Computed values

Experiment gives Ag2GeS3 (Cmc21) a band gap of 1.98 eV (optical absorption edge). With r2SCAN0, we obtain for Ag$_{2}$GeS$_{3}$ (space group No. 36) (geometry optimized with r2SCAN) a calculated energy band gap of 2.55 eV.

With vdW-DF-cx, we obtain for spinel MnV$_{2}$O$_{4}$ a calculated energy band gap of 0.00 eV.

In the lab, CuSiO3·H2O (R-3) shows a band gap of 3.8 eV (rhombohedral dioptase, hexahydrate, powder, 300 K, UV-VIS reflectance). With HSEsol, we obtain for CuSiO$_{3}$·H$_{2}$O (space group No. 148) a calculated energy band gap of 4.24 eV.

In the lab, Bi2Hg3S2Cl8 (C2/m) shows a band gap of 3.26 eV (optical measurement). With QSGW with the vertex, we obtain for Bi$_{2}$Hg$_{3}$S$_{2}$Cl$_{8}$ (space group No. 12) (structure relaxed with r2SCAN+rVV10) a calculated energy band gap of 4.98 eV.

Calculations on LiAlO$_{2}$ (lithium aluminum oxide) (space group No. 92) with vdW-DF2 yield a calculated energy band gap of 4.63 eV.

With optB88-vdW, we obtain for Li$_{2}$MoO$_{3}$(TeO$_{3}$) (space group No. 14) a calculated energy band gap of 2.93 eV.

Experimentally, RbCuZrS3 (Cmcm) has a band gap of 1.44 eV (diffuse reflectance). With vdW-DF2, we obtain for RbCuZrS$_{3}$ (rubidium copper zirconium sulfide) (space group No. 63) a calculated energy band gap of 0.76 eV.

Experiment gives LiZnN (F-43m) a band gap of 1.98 eV (photoacoustic spectroscopy). Calculations on LiZnN (space group F-43m) (on the r2SCAN structure) with G₀W₀@HSE06 yield a calculated energy band gap of 2.37 eV.

With r2SCANh, we obtain for Li2BeF4 (space group R-3) a calculated energy band gap of 9.68 eV.

Calculations on BSb (space group No. 216) (geometry optimized with r2SCAN) with HSE yield a calculated energy band gap of 1.23 eV.

When NdFeO3 (Pnma) is measured, the optical gap is 2.06 eV (orthorhombic). With RPBE, we obtain for neodymium orthoferrite (NdFeO$_{3}$) (remark: 4f levels left out) a calculated energy band gap of 0.80 eV.

With PBE0, we obtain for TiNiSb (space group F-43m) a calculated energy band gap of 0.00 eV.